DD-RSH-CAM predicts that La substituting for Zr in ZrS3 in P21/m (1 in 8) has a calculated maximum bandgap in the neighbourhood of the Fermi energy of 1.576 eV, a net spin magnetisation per cell of 1 μ_B and a largest atomic spin magnetic moment of 0.086 μ_B. Experiment gives undoped ZrS3 (ZrSe3 type, P21/m) an optical gap of 2.2 eV (optical absorption).
DFT-HSE06 predicts that Bi substituting for Si in Cu2ZnSiS4 in Pmn21 (1 in 4) has a calculated maximum bandgap in the neighbourhood of the Fermi energy of 1.729 eV, a calculated HOMO-LUMO gap of 0.635 eV, a net spin magnetisation per cell of 1 μ_B and a largest atomic spin magnetic moment of 0.149 μ_B. When undoped Cu2ZnSiS4 (orthorhombic, wurtzite-derived, Pmn21) is measured, the band gap is 3.04 eV.
DFT-HSE06 gives tetragonal perovskite potassium metaniobate a calculated maximum bandgap in the neighbourhood of the Fermi energy of 2.956 eV and a calculated HOMO-LUMO gap of 2.956 eV.
DD-RSH-CAM gives MgBeSn2P4 in I-4 a calculated maximum bandgap in the neighbourhood of the Fermi energy of 1.875 eV and a calculated HOMO-LUMO gap of 1.875 eV.
DFT-HSE06 predicts that the point defect Br$_{Te}$ (6-fold site) in AgTeO$_{3}$ in #11 (1 in 8) (remark: doubtful) has a calculated maximum bandgap in the neighbourhood of the Fermi energy of 1.499 eV.
DFT-r2SCAN gives the point defect Rh$_{Ni}$ in wolframite-type nickel(II) molybdate (1 in 4) (remark: not the ground state) a calculated maximum bandgap in the neighbourhood of the Fermi energy of 0.653 eV and a calculated HOMO-LUMO gap of 0.000 eV. Experiment gives undoped NiMoO4 (P2/c) a band gap of 1.7 eV (polycrystal, 295 K, optical reflectance edge).
DFT-r2SCAN gives the point defect Bi$_{Ru}$ in Ru$_{2}$CaBa$_{3}$O$_{9}$ in #194 (1 in 4) (remark: not the ground state) a calculated maximum bandgap in the neighbourhood of the Fermi energy of 0.800 eV and a calculated HOMO-LUMO gap of 0.800 eV.
GW (G₀W₀@r²SCAN) predicts that the point defect B$_{Al}$ in tialite (dialuminium titanium pentaoxide) (1 in 12) has a calculated maximum bandgap in the neighbourhood of the Fermi energy of 5.533 eV and a calculated HOMO-LUMO gap of 5.533 eV.
r²SCAN+rVV10 predicts that the point defect Ge$_{B}$ (next to 2 P and 2 Sb) in B$_{4}$P$_{2}$AsSb in #25 (1 in 16) has a calculated maximum bandgap in the neighbourhood of the Fermi energy of 0.244 eV and a calculated HOMO-LUMO gap of 0.000 eV.
r²SCAN+rVV10 gives the point defect Bi$_{S}$ (site 1 of 2) in Cd$_{2}$SSe in #24 (1 in 8) a calculated maximum bandgap in the neighbourhood of the Fermi energy of 0.207 eV and a calculated HOMO-LUMO gap of 0.000 eV.
DFT-HSE06 predicts that the point defect Co$_{Ga}$ in zinc gallium oxide spinel (1 in 8) has a calculated maximum bandgap in the neighbourhood of the Fermi energy of 4.381 eV and a calculated HOMO-LUMO gap of 4.381 eV.
DFT-HSE06 predicts that Pb substituting for Al in GaAl2P2As in I-4m2 (10% Pb) has a calculated maximum bandgap in the neighbourhood of the Fermi energy of 1.281 eV, a calculated HOMO-LUMO gap of 0.486 eV, a net spin magnetisation per cell of 1 μ_B and a largest atomic spin magnetic moment of 0.111 μ_B.